At the PBEsol level, hexagonal AlCu (space group P6/mmm) (under uniaxial strain of +1.2% in the [1-100] direction) shows a V/N of 14.9 Å³ per atom. Measurements on unstrained AlCu (C2/m) find a volume of 14.03 Å³/atom (diffraction).

At the r2SCAN level, trigonal InAl2N3 (space group P3m1) (at a pressure of 1.5 GPa) shows a lowest ω_opt(Γ) (< 0 if imaginary) of 111.2 1/cm, an isotropic average of the lattice thermal conductivity tensor at 300 K of 88.72 W m-1 K-1, a κ_L perpendicular to c at 300 K of 109.2 W m-1 K-1, a κ_L along the c axis at 300 K of 47.81 W m-1 K-1 and a direction-averaged lattice contribution to the thermal conductivity at 300 K with every element isotopically pure of 89.29 W m-1 K-1.